DFT results

formula; symmetry; case; lab value; theory; remark; ionisation energy [eV]
hexagonal-diamond germanium; -; (11-20)-oriented surface, 8.0 Å film, hydrogen-capped; -; rSCAN; -; 4.88
indium niobate (InNbO4); No. 13; (001)-oriented surface, 10.3 Å film; -; r2SCAN; -; 7.04
Ge2NBr; -; two-dimensional crystal; -; HSEsol; -; 5.69
CsKSnCl6; F-43m; (110) surface, 7.4 Å film; -; PBE0@PBE; -; 8.60
CuPt-ordered In0.5Ga0.5Sb; -; (11-20)-oriented surface, 8.9 Å film; -; HSE06+D3(BJ); -; 4.91
MoReS2Te2; Imm2; (110) surface, 10.2 Å film; -; PBE; -; 4.62
zinc-blende CdSe; F-43m; (110) surface, 6.6 Å film; CdSe (wurtzite, P63mc): ionisation energy = 6.62 eV ((110) face, photothreshold); HSEsol; -; 6.30
PtAsBr; No. 156; two-dimensional crystal, 1 layer; -; PBE+D3(BJ); doubtful; 5.85
GeSb2SeTe3; R3m; sheet, 1 layer; -; rev-vdW-DF2; doubtful; 5.25
chalcopyrite copper indium diselenide; -; (110)-oriented surface, 4.1 Å film; CuInSe2 (I-42d): ionisation energy = 5.65 eV (single crystal, (011) face, photoelectron spectroscopy); r2SCAN; -; 5.41
diamond cubic silicon; -; (111)-oriented surface, 9.4 Å film, hydrogen-capped; -; LDA; -; 4.75
chalcopyrite copper aluminum ditelluride; -; (110)-oriented surface, 8.5 Å film; -; WC; -; 4.68
ordered Ga0.5Al0.5As; No. 156; (11-20)-oriented surface, 8.0 Å film; -; PBE+D3; -; 5.28
KNa2Cl3; No. 71; (010)-oriented surface, 14.8 Å film; -; PBEsol; -; 6.44
molybdenum disulfide (MoS2); -; two-dimensional crystal, under +1.2% of biaxial strain in its plane; -; HSE06; -; 6.37
RbTlTe; Pnma; (010) surface, 10.2 Å film; -; PBEsol; -; 3.80